{"compound": "GeHf2SiSb2", "space_group": "P-4m2", "method": "DFT-r2SCAN", "ρ_calc [g/cc]": 9.568, "nearest-neighbor distance averaged over all atoms [Å]": 2.807, "a [Å]": 3.765, "lattice parameter c [Å]": 8.584, "⟨d_NN⟩ (Hf site, 9-fold coordination) [Å]": 2.908}
{"compound": "Hg2SrGe2", "space_group": "I4/mmm", "method": "DFT-r2SCAN", "ρ_calc [g/cc]": 8.513, "nearest-neighbor distance averaged over all atoms [Å]": 2.915, "a [Å]": 4.585, "lattice parameter c [Å]": 11.77, "⟨d_NN⟩ (Ge site, 8-fold coordination) [Å]": 3.010}
{"compound": "GaIn2Lu2N5", "space_group": "R-3m", "method": "DFT-r2SCAN", "ρ_calc [g/cc]": 9.739, "nearest-neighbor distance averaged over all atoms [Å]": 2.296, "a [Å]": 3.290, "lattice parameter c [Å]": 39.25, "⟨d_NN⟩ (Lu site, 6-fold coordination) [Å]": 2.324}
{"compound": "CrBiScCuO6", "space_group": "Cm", "method": "DFT-r2SCAN", "ρ_calc [g/cc]": 6.763, "nearest-neighbor distance averaged over all atoms [Å]": 1.945, "a [Å]": 9.782, "b lattice parameter [Å]": 5.278, "average distance between Bi and its 5 nearest neighbours [Å]": 2.298, "average distance between Sc and its 5 nearest neighbours [Å]": 2.125}
{"compound": "BiMg4Sr2Sb3", "space_group": "Amm2", "method": "DFT-HSE06", "ρ_calc [g/cc]": 4.730, "nearest-neighbor distance averaged over all atoms [Å]": 3.036, "a [Å]": 6.363, "b lattice parameter [Å]": 6.364, "lattice parameter c [Å]": 14.68, "average distance between Bi and its 4 nearest neighbours [Å]": 2.936}
{"compound": "Zn2AgAu2La", "space_group": "P-3m1", "method": "DFT-r2SCAN", "ρ_calc [g/cc]": 10.62, "nearest-neighbor distance averaged over all atoms [Å]": 2.766, "a [Å]": 4.515, "lattice parameter c [Å]": 6.836, "⟨d_NN⟩ (La site, 14-fold coordination) [Å]": 3.334}
{"compound": "ReTaS3Te", "space_group": "P3m1", "method": "rVV10", "ρ_calc [g/cc]": 7.688, "nearest-neighbor distance averaged over all atoms [Å]": 2.518, "a [Å]": 3.426, "lattice parameter c [Å]": 12.56, "⟨d_NN⟩ (Re site, 6-fold coordination) [Å]": 2.446}
{"compound": "HgPb3Te4", "space_group": "R3m", "method": "DFT-r2SCAN", "ρ_calc [g/cc]": 6.334, "nearest-neighbor distance averaged over all atoms [Å]": 2.991, "a [Å]": 4.572, "lattice parameter c [Å]": 57.89, "⟨d_NN⟩ (Pb site, 4-fold coordination) [Å]": 3.193}
{"compound": "AuCsTe", "space_group": "Cmcm", "method": "DFT-r2SCAN", "ρ_calc [g/cc]": 5.852, "nearest-neighbor distance averaged over all atoms [Å]": 2.960, "a [Å]": 7.678, "b lattice parameter [Å]": 8.905, "lattice parameter c [Å]": 7.594, "⟨d_NN⟩ (Te site, 2-fold coordination) [Å]": 2.597}
{"compound": "B2 AlPt", "method": "DFT-r2SCAN", "ρ_calc [g/cc]": 12.79, "nearest-neighbor distance averaged over all atoms [Å]": 2.655, "a [Å]": 3.066, "⟨d_NN⟩ (Al site, 8-fold coordination) [Å]": 2.655, "observed": "AlPt (P213): density = 12.8 g/cm³ (X-ray)"}
{"compound": "Zr5Ni3", "space_group": "P4/mmm", "method": "DFT-PBEsol", "ρ_calc [g/cc]": 7.517, "nearest-neighbor distance averaged over all atoms [Å]": 2.750, "a [Å]": 3.170, "lattice parameter c [Å]": 13.90, "first-shell ⟨d⟩ at the Zr site [Å]": 3.013}
{"compound": "AuLaPbSeTe2", "space_group": "Cmcm", "method": "DFT-HSE06", "ρ_calc [g/cc]": 8.175, "nearest-neighbor distance averaged over all atoms [Å]": 2.871, "a [Å]": 4.380, "b lattice parameter [Å]": 14.74, "lattice parameter c [Å]": 11.04, "⟨d_NN⟩ (Au site, 4-fold coordination) [Å]": 2.742}
{"compound": "InSBr", "space_group": "Pmn21", "method": "r2SCAN+D3(BJ)", "ρ_calc [g/cc]": 4.275, "nearest-neighbor distance averaged over all atoms [Å]": 2.475, "a [Å]": 3.969, "b lattice parameter [Å]": 7.953, "lattice parameter c [Å]": 5.581, "⟨d_NN⟩ (In site, 4-fold coordination) [Å]": 2.493}
{"compound": "Cd5SeTe4", "space_group": "R-3m", "method": "DFT-r2SCAN", "ρ_calc [g/cc]": 7.063, "nearest-neighbor distance averaged over all atoms [Å]": 2.986, "a [Å]": 4.238, "lattice parameter c [Å]": 52.22, "⟨d_NN⟩ (Cd site, 6-fold coordination) [Å]": 3.004}
{"compound": "La2CaSiN", "space_group": "P4/mmm", "method": "DFT-r2SCAN", "ρ_calc [g/cc]": 4.953, "nearest-neighbor distance averaged over all atoms [Å]": 2.656, "a [Å]": 5.017, "lattice parameter c [Å]": 4.795, "⟨d_NN⟩ (Si site, 12-fold coordination) [Å]": 3.496}
{"compound": "La4Ge2Br3Cl", "space_group": "Cm", "method": "r2SCAN+D3(BJ)", "ρ_calc [g/cc]": 4.962, "nearest-neighbor distance averaged over all atoms [Å]": 3.035, "a [Å]": 20.82, "b lattice parameter [Å]": 4.414, "lattice parameter c [Å]": 7.639, "conventional unit-cell parameter β [degrees]": 111.5}
{"compound": "In3AlN4", "space_group": "P-43m", "method": "DFT-r2SCAN", "ρ_calc [g/cc]": 6.284, "nearest-neighbor distance averaged over all atoms [Å]": 2.008, "a [Å]": 4.834, "average distance between Al and its 4 nearest neighbours [Å]": 1.917, "average distance between In and its 4 nearest neighbours [Å]": 2.158}
{"compound": "AuAgNb10", "space_group": "C2/m", "method": "DFT-PBEsol", "ρ_calc [g/cc]": 9.812, "nearest-neighbor distance averaged over all atoms [Å]": 2.786, "a [Å]": 6.770, "b lattice parameter [Å]": 9.205, "lattice parameter c [Å]": 6.910, "conventional unit-cell parameter β [degrees]": 104.1}
{"compound": "ZnZr2N", "space_group": "R-3m", "method": "DFT-r2SCAN", "ρ_calc [g/cc]": 6.760, "nearest-neighbor distance averaged over all atoms [Å]": 2.428, "a [Å]": 3.279, "lattice parameter c [Å]": 20.72, "⟨d_NN⟩ (Zr site, 3-fold coordination) [Å]": 2.269}
{"compound": "CSi7", "space_group": "R3m", "method": "DFT-r2SCAN", "ρ_calc [g/cc]": 2.448, "nearest-neighbor distance averaged over all atoms [Å]": 2.184, "a [Å]": 3.672, "lattice parameter c [Å]": 36.35, "⟨d_NN⟩ (C site, 4-fold coordination) [Å]": 2.123}
{"compound": "AlRh", "space_group": "Cmme", "method": "DFT-r2SCAN", "ρ_calc [g/cc]": 7.827, "nearest-neighbor distance averaged over all atoms [Å]": 2.551, "a [Å]": 5.391, "b lattice parameter [Å]": 7.910, "lattice parameter c [Å]": 5.170, "⟨d_NN⟩ (Rh site, 12-fold coordination) [Å]": 2.722, "observed": "AlRh (Pm-3m): density = 8.1 g/cm³ (X-ray)"}
{"compound": "SnAgCa2", "space_group": "Fm-3m", "method": "DFT-r2SCAN", "ρ_calc [g/cc]": 4.804, "nearest-neighbor distance averaged over all atoms [Å]": 3.253, "a [Å]": 7.513, "⟨d_NN⟩ (Sn site, 8-fold coordination) [Å]": 3.253}
{"compound": "Rb2CsSbF6", "space_group": "R3", "method": "DFT-r2SCAN", "ρ_calc [g/cc]": 4.158, "nearest-neighbor distance averaged over all atoms [Å]": 2.350, "a [Å]": 6.901, "lattice parameter c [Å]": 15.68, "average distance between Rb and its 6 nearest neighbours [Å]": 2.837, "average distance between Cs and its 6 nearest neighbours [Å]": 3.007}
{"compound": "GaNi2Hf", "space_group": "Fm-3m", "method": "DFT-r2SCAN", "ρ_calc [g/cc]": 11.11, "nearest-neighbor distance averaged over all atoms [Å]": 2.608, "a [Å]": 6.024, "⟨d_NN⟩ (Hf site, 8-fold coordination) [Å]": 2.608, "observed": "a = 6.045 Å (diffraction)"}